Calculated properties

crystal; symmetry; case; functional; remark; result; experiment
MoSCl3; No. 2; O_Cl defect (site 2 of 3), 1 in 24; r2SCAN+D3(BJ); -; substitution energy E_sub -0.5 eV; -
La5ZrZn6Sn6; No. 157; close pair; r2SCAN+SOC; -; N(E) within ~0.4 eV of E_F 0.345 states/eV per atom; -
Sr3Ni3Ga4; No. 160; neutral v_Ga defect (6-fold site), 30-atom cell, from the pure elements; vdW-DF-cx; doubtful: it includes the strain energy of another functional's geometry; formation energy 2.0 eV; -
MgRh3In2 (10-10); No. 164; 15.5 Å film; r2SCAN+D3(BJ)-ATM; -; surface energy per unit area 2.1 J m⁻²; -
Fe8Pt; No. 139; neutral Pt_Fe defect (next to 12 Fe and 2 Pt), 27-atom cell; PBEsol+DMFT; -; "largest long-lived d-shell local moment in the paramagnetic state 2.280 Bohr magnetons; largest unscreened (instantaneous) d-shell local moment 2.598 Bohr magnetons"; -
baddeleyite-type HfO2; -; Mg_Hf defect, 12.5% Mg; HSE12s; -; "calculated widest band gap in the vicinity of the Fermi level 3.278 eV; calculated occupied-unoccupied gap 2.427 eV; total magnetization of the cell 2 Bohr magnetons; maximum local spin moment 0.856 Bohr magnetons"; undoped HfO2 (monoclinic, P21/c): band gap = 5.8 eV
MgZnS2 (010); No. 62; 5.5 Å film; LDA; doubtful: it includes the strain energy of another functional's geometry; surface energy per unit area 0.9 J m⁻²; -
NiSe5SF2; No. 1; -; rev-vdW-DF2; -; atomic volume 21 Å³ per atom; -
CuSO4; -; neutral v_Cu defect in a sheet, 24-atom cell; PBEsol; -; IP 7.7 eV; -
Ca2WO5 (001); No. 5; 10.7 Å film; BLYP; doubtful: it includes the strain energy of another functional's geometry; surface energy per unit area 0.6 J m⁻²; -
Sc3NiAu2; P-3m1; -; BLYP; -; N(E) within ~0.4 eV of E_F 0.840 states/eV per atom; -
tetragonal BaO2; No. 139; Si_O defect, 1 in 16; optB88-vdW; doubtful: it includes the strain energy of another functional's geometry; substitution energy E_sub 4.5 eV; -
IrSb2; No. 14; -; r2SCAN; -; shortest interatomic distance 2.614 Å; -
GaI2; No. 12; -; rVV10; -; "calculated widest band gap in the vicinity of the Fermi level 1.022 eV; calculated occupied-unoccupied gap 1.022 eV"; -
Y5ScCu4; No. 123; -; r2SCAN+SOC; -; N(E) within ~0.4 eV of E_F 0.887 states/eV per atom; -
K4MnCl6; No. 229; -; r2SCAN+rVV10; -; maximum local spin moment 4.567 Bohr magnetons; -
Cs2RbNbOF5; No. 107; -; SevenNet-0 (machine-learned potential); -; "single-crystal elastic constant C11 38.41 GPa; single-crystal elastic constant C12 28.49 GPa; single-crystal elastic constant C13 11.81 GPa; single-crystal elastic constant C33 51.55 GPa; single-crystal elastic constant C44 -4.03 GPa"; -
CuBiTe3; No. 36; -; PET-OMAD-S+D3(BJ) (machine-learned potential); -; atomic volume 30 Å³ per atom; -
Co3Sn2S2; No. 166; -; r2SCAN; -; "unit-cell edge length a 5.361 Å; c-axis lattice parameter 13.02 Å"; a = 5.369, c = 13.179 Å (shandite, hexagonal setting, powder XRD)
TiRu3RhAl3 (110); No. 99; 6.4 Å film; HSE06; -; calculated bandgap 0.0 eV; -
TaMoAs2; No. 164; Ti_Mo defect, 1 in 9; SCAN+rVV10; doubtful: it includes the strain energy of another functional's geometry; substitution energy E_sub -1.8 eV; -
MoRu4Al3; I4/mmm; -; HSE06; -; N(E) within ~0.2 eV of E_F 0.235 states/eV per atom; -
Mg2C; Fm-3m; Mn substituting for Mg, 1 in 32; r2SCAN; -; substitution energy E_sub 0.4 eV; -
SrMgLaIn; -; slab cut parallel to the (110) plane, about 14 Å thick, with Cd for the outermost In; HSE06; -; WF 3.0 eV; -